Crystal; Symmetry; Case; Method; Remark; Result; experiment
chromatite (CaCrO4); -; -; HSE; -; theoretical band gap 3.55 eV; -
N1 Y3 Zn1; Pmmm, no. 47; -; PET-OMat-S (machine-learned potential); -; "modulus of rigidity (Hill average) 28.57 GPa; Young's modulus E in the Hill approximation 74.67 GPa; νH 0.307; longitudinal sound velocity vl (polycrystalline) 4.410 km s⁻¹; transverse sound velocity vt of the polycrystalline aggregate 2.329 km s⁻¹; Debye characteristic temperature from elastic data 277.4 K"; -
B1 Ga1 P2; P-4m2, no. 115; +1.2% (110) biaxial strain; PET-OMat-S (machine-learned potential); -; average volume per atom 16.1 Å³/atom; -
Al3 Co4 Ti1; Im-3m, no. 229; -; HISS; -; B0 208 GPa; -
Al1 As4 B1 In2; Amm2, no. 38; under 2 GPa; optB88-vdW; -; average volume per atom 23.0 Å³/atom; -
Au2 Mg1 Mn1 N2 Ni4; I4/mmm, no. 139; -1% (100) biaxial strain; HSE; not the ground state; "electronic density of states near the Fermi level (within about 0.2 eV) 0.145 states/eV per atom; spin polarization near EF -18.19 %; highest spin magnetic moment among all atomic sites 3.462 μB"; -
K1 N3; R-3m, no. 166; -; r²SCAN; without LO-TO splitting; highest Γ-point phonon frequency 2226 1/cm; K1 N3 (I4/mcm): highest zone-centre phonon 2030 cm⁻¹ (powder, IR spectroscopy)
Be1 Pb1 S2; Pmc21, no. 26; -; B1WC; -; theoretical min. direct gap 2.394 eV; -
D022-Mn3Ga; I4/mmm, no. 139; ε_[001] = +2%, uniaxial; GGA-PBEsol; -; magnetic moment 0.42 μ_B/atom; unstrained Mn3Ga (D022, I4/mmm): saturation moment per atom 0.26 μB
Cu1 Mg1 Sr1 Zn1; R3m, no. 160; -; AM05; -; average volume per atom 23.8 Å³/atom; -
Ti; P6/mmm, no. 191; -; PET-MAD-S 1.6 (machine-learned potential); -; lowest ω_opt(Γ) (< 0 if imaginary) 146.2 1/cm; -
O4 Sn1 W1; Cmmm, no. 65; -; r²SCAN; -; B0 219 GPa; O4 Sn1 W1 (Pnna): bulk modulus 73.6 GPa (synchrotron powder XRD in a diamond-anvil cell)
Ca1 Ga1 Ir2 Y1; Imm2, no. 44; [001], [100] shear strain component = +3%; HISS; -; "electronic density of states near the Fermi level (within about 0.2 eV) 0.390 states/eV per atom; elastic strain energy 2.638 meV per atom; shearing stress (τ) 1.403 GPa"; -
MoTlOCl4; C2; -0.75% biaxial strain in the (100) plane; r2SCAN+rVV10; -; "highest spin magnetic moment among all atomic sites 0.467 μB; elastic strain energy 0.423 meV per atom; average in-plane normal stress (+ tensile, − compressive) -0.386 GPa"; -
S1 Sn1 Te1; I212121, no. 24; ε_[100] = -2%, uniaxial; HSE; -; "theoretical min. direct gap 1.830 eV; elastic strain energy 0.767 meV per atom; axial stress under uniaxial loading (tensile positive) -0.335 GPa"; -
Cd1 O1 Sr1 Te1; P63mc, no. 186; in the SrZnOTe lattice; r2SCAN+D3(BJ)-ATM; -; "lowest ω_opt(Γ) (< 0 if imaginary) 46.14 1/cm; average electronic part of the relative permittivity 5.675; orientationally averaged refractive index in the long-wavelength limit 2.382"; -